| Compound | Symmetry | Case | lab value | Functional | Remark | Result |
|---|---|---|---|---|---|---|
| Ge1 Ta1 V1 | P4/nmm | - | - | PBEsol | without LO-TO splitting | highest Γ-point phonon frequency 336 cm⁻¹ |
| Na1 O2 Y1 | P6₃/mmc | - | - | BLYP | - | calculated bandgap energy 3.9 eV |
| Zn6InSn | P-6m2 | - | - | HSE06 | - | calculated bandgap energy 0.0 eV |
| trigonal BaSi₂ | P3̄m1 | - | volume 25.20 Å³/atom (diffraction) | r²SCAN+rVV10+SOC | - | V/N 25 Å3/atom |
| Cd1 Hg1 Mg1 S3 | Imm2 | - | - | PBEsol | doubtful | static ε_r 11 |
| Ba3 In2 O6 | I4/mmm | [110]–[001] shear strain: +4.5% | - | HSE12 | - | calculated direct gap E_g,dir 3.335 eV; energy relative to the unstrained structure 4.673 meV per atom; shear stress σ_s 1.938 GPa |
| Cl2 Se1 Zn2 | P3̄m1 | - | - | SevenNet-0+D3(BJ) (machine-learned potential) | - | K_0 34 GPa |
| Ag1 S1 Se2 Sr1 Y1 | Cmcm | - | - | r2SCAN | - | V/N 25 Å3/atom |
| Ag4 Ge1 S6 Ti1 | P1 | - | - | PBEsol | - | K_0 58 GPa |
| Al1 Li1 S2 | P3̄m1 | - | - | PBEsol | - | electron effective mass m* 0.42 m_0 |
| C4 Nb2 Si1 Ta1 | P3m1 | - | - | HSE06 | - | DOS within ~0.2 eV of E_F 0.402 states/eV per atom |
| Ti2AgAl3 | Cmmm | - | - | vdW-DF3-opt1 | - | formation energy per atom -0.4 eV atom⁻¹ |